Simulation summary

| formula | space group | system | method | result | experiment |
|---|---|---|---|---|---|
| SrNiCuZn | R3m | - | MACE-MPA-0 (machine-learned potential) | c<sub>44</sub> 13.24 GPa; ν<sub>VRH</sub> 0.272; aggregate compressional wave velocity V<sub>P</sub> 3.833 km s⁻¹; transverse sound velocity v<sub>t</sub> of the polycrystalline aggregate 2.146 km s⁻¹; Debye characteristic temperature from elastic data 258.4 K | - |
| α-PbO2-type TiO<sub>2</sub> | - | under +5.4% shear between [001] and [100] | HISS | calculated band-gap energy 4.9 eV | TiO2 (Pbcn): band gap = 3.18 eV (powder, nanostructure, valence-loss EELS and UV-VIS diffuse reflectance) |